Computed values

| Crystal | Symmetry | Case | Method | Result | observed |
|---|---|---|---|---|---|
| LaBr₄O₂(ClO₂) | Pc, monoclinic | - | r2SCAN+rVV10 | ρ 4.66 g/cc; formation energy ΔE_cp relative to the most competing phases 175 meV/atom; cohesive energy of the solid 3.21 eV atom⁻¹ | - |
| La₂Ni₃Bi₄ | P4mm, tetragonal | - | r2SCAN+rVV10 | total magnetic moment per atom 0.00 μ_B/atom | - |
| rubidium peroxide (Rb₂O₂) | P-62m, hexagonal | - | r2SCAN+rVV10 | volume per atom 20.4 Å³ per atom | - |
| CaYHg2 | Fm-3m | - | isotropic Eliashberg theory in r2SCAN | T_c obtained from the isotropic Eliashberg equations with the r²SCAN functional 0.2 K | - |
| KBr2Cl | P4/mmm | gap: HSE06, wavelength: 589, thickness: 500 | r2SCAN+rVV10 with independent particles and HSE06's gap | ε_∞ (IPA) 3.50 | - |
| cubic ReO3 | Pm-3m | - | DFT-PBEsol | resistivity of a square wire of width 8 nm at 300 K, including spin-orbit coupling 13.2 micro-ohm cm | - |
| Sr2Ca2SnS5 | C2/m | - | DFT-r2SCAN | volume per atom 25.4 Å³ per atom | - |
| CsHTe·H₂O | P1, triclinic | - | DFT-HSE06 | calculated bandgap energy 3.65 eV | - |
| Nb₂O₃Br₄ | C2, monoclinic | - | r2SCAN+rVV10 | ρ 4.26 g/cc; formation energy ΔE_cp relative to the most competing phases 21 meV/atom; cohesive energy of the solid 5.02 eV atom⁻¹ | - |
| YbIn₂Sn | P4/mmm, tetragonal | - | DFT-r2SCAN | electrical resistivity at 300 K 13.1 micro-ohm cm | - |
| Zr₃Rh₄ | R-3, rhombohedral | - | DFT-r2SCAN | total magnetic moment per atom 0.00 μ_B/atom | - |
| TlCuHgSe₂ | Pnma, orthorhombic | - | DFT-r2SCAN | total magnetic moment per atom 0.00 μ_B/atom | - |
| HgGeSe₃ | C222₁, orthorhombic | - | r2SCAN+rVV10 | ρ 6.14 g/cc; formation energy ΔE_cp relative to the most competing phases 21 meV/atom; cohesive energy of the solid 2.85 eV atom⁻¹ | - |
| NaSrAu₄ | F-43m, cubic | - | DFT-r2SCAN | E_form -0.55 eV atom⁻¹ | - |
| AlICl₆ | C2, monoclinic | - | rev-vdW-DF2 | volume per atom 31.4 Å³ per atom | AlICl6 (P21): volume 28.75 Å³/atom (diffraction) |
| HfOS | P213 | - | r2SCAN+rVV10 | E_form -2.85 eV atom⁻¹ | - |
| NICl | C2/m | - | r2SCAN+rVV10 | total magnetic moment per atom 0.00 μ_B/atom | - |
| CdZnGe2O6 | Pbca | - | DFT-r2SCAN | E_form -1.69 eV atom⁻¹ | - |
| L12 Pt3Ga | Pm-3m | - | DFT-r2SCAN | total magnetic moment per atom 0.00 μ_B/atom | - |
| ZrMo₂ Laves phase | - | - | DFT-r2SCAN | volume per atom 18.3 Å³ per atom | volume 18.15 Å³/atom (diffraction) |
| Na₂BiSbS₄ | P2/m, monoclinic | - | DFT-r2SCAN | volume per atom 23.4 Å³ per atom | - |
| BaNb₄O₆ | P4/mmm, tetragonal | - | DFT-r2SCAN | flat-surface solar absorptance 59 %; light transmittance τ_v of a layer of thickness 200 nm under daylight illumination 0.0 % | - |
| RbLiO | Cmce | - | DFT-r2SCAN | calculated minimum direct energy gap 3.07 eV | - |
| Th2Pd2Se | I4/mmm | - | r2SCAN+rVV10, from the Fermi surface | average Drude plasma frequency 3.70 eV | - |